formula, space group, system, lab value, method, remark, result
MgTe, Fm-3m, -, MgTe (P63mc): volume 32.42 Å³/atom (diffraction), DFT-r2SCAN, -, volume 26.3 Å³ per atom
CsBaBiTeO6, F-43m, -, -, DFT-r2SCAN, -, density 7.39 g/cm³; energy above competing phases 58 meV/atom; cohesive energy 4.17 eV/atom
(221)-oriented CoZn3 surface, Pm-3m, -, -, r2SCAN+rVV10, -, surface energy 1.53 J/m²
(201)-oriented α-SeO2 surface, -, -, -, r2SCAN+rVV10, -, ionization potential 7.81 eV
Ba2ZnTeF4, Pm, -, -, DFT-r2SCAN, -, energy of formation -3.23 eV per atom
NaDyTe2, R-3m, interstitial hydrogen, -, "r2SCAN+rVV10, against HSE06's band edges", 4f levels left out, "defect's donor level, below the conduction-band bottom 1.13 eV; defect's acceptor level, above the valence-band top 0.64 eV; defect's deepest level, from the nearer band edge 0.64 eV"
NbV3C2, Imma, (211) surface, -, DFT-r2SCAN, -, surface energy 2.70 J/m²
(001)-oriented Cr2Al surface, I4/mmm, slab: large, -, DFT-r2SCAN, -, adsorption energy of Cl by r2SCAN -2.09 eV; adsorption energy of OH by r2SCAN -1.24 eV; adsorption energy of Cl less that of OH by r2SCAN -0.86 eV
Li4Hg2Al2SiS9, C2, -, -, DFT-r2SCAN, -, net moment 0.00 μB per atom
ordered Mg0.75Zn0.25Te, I-42m, -, -, DFT-HSE06, -, calculated least direct gap 2.92 eV; calculated band gap with spin-orbit coupling 2.63 eV; density 4.13 g/cm³; energy above competing phases 10 meV/atom
LaTiTaO6, P-31m, -, -, DFT-r2SCAN, -, shear modulus 50 GPa; Young's modulus 132 GPa
Hf5Ru3, P4/mmm, -, -, DFT-r2SCAN, -, bulk modulus 171 GPa
V4CoNi3Cu4, P2/m, -, -, DFT-r2SCAN, -, energy of formation -0.07 eV per atom
Sn2GeO6, Pbcn, -, -, DFT-r2SCAN, -, calculated band gap 2.24 eV
Ni3CuAl4, Im-3m, -, -, DFT-r2SCAN, -, bulk modulus 169 GPa
chromatite (CaCrO4), -, -, density 3.22 g/cm³ (293 K), DFT-r2SCAN, -, density 3.17 g/cm³; energy above competing phases -173 meV/atom; cohesive energy 5.35 eV/atom
NbWB, Fmmm, (111) surface, -, DFT-r2SCAN, -, surface energy 3.16 J/m²
MnCo2Al4, R-3m, -, -, DFT-r2SCAN, -, largest atomic moment 3.17 μB; magnetisation 0.00 T; size of the spin polarisation at Fermi level 0.00 %; lead of parallel spins over the best other order -16 meV per magnetic atom
Zn3Al4O9, R3m, -, -, DFT-HSE06, -, calculated band gap 4.00 eV
Ba3CaMg2Sn3, P4/nmm, -, -, DFT-r2SCAN, -, bulk modulus 31 GPa
TlBi6FeGe4Te18, P-3m1, -, -, r2SCAN+rVV10, -, largest atomic moment 2.57 μB; magnetisation 0.00 T; size of the spin polarisation at Fermi level 0.00 %; lead of parallel spins over the best other order -4 meV per magnetic atom
(11-21)-oriented Cs2Au surface, P63/mmc, -, -, r2SCAN+rVV10, -, work function 1.91 eV
Zr5CN4, I4/m, (310) surface, -, DFT-r2SCAN, -, work function 2.32 eV
(001)-oriented Sc5Ge4Se14 surface, C2/m, -, -, r2SCAN+rVV10, -, work function 6.33 eV
MoGe2, P6222, spin-paired calculation, MoGe2 (Pnma): volume 15.65 Å³/atom (diffraction), DFT-r2SCAN, -, volume 15.1 Å³ per atom
Ta2NbN3, P-62m, -, -, DFT-r2SCAN, -, bulk modulus 351 GPa
BaTm2O4, Pnma, (001) surface, -, DFT-r2SCAN, 4f levels left out, ionization potential 4.87 eV
Be4ThN4, I422, -, -, DFT-r2SCAN, -, calculated band gap 1.74 eV
K4RuSb3F24, P-1, -, -, "a learned potential, on a structure that the potential relaxed and DFT didn't", -, "volume by a learned potential, on a structure that it relaxed and DFT didn't 15.87 Å³ per atom; formation energy by a learned potential, on a structure that it relaxed and DFT didn't -2.582 eV per atom; energy above rivals by a learned potential, on a structure that it relaxed and DFT didn't 4 meV per atom"
Sr10AgO2(PO4)6, P-3, -, -, DFT-r2SCAN, -, energy of formation -3.00 eV per atom
ZnAlSiN3, I-42d, -, -, DFT-r2SCAN, -, electronic permittivity by r2SCAN 4.66
RuB2, R-3m, -, -, DFT-r2SCAN, -, energy of formation -0.22 eV per atom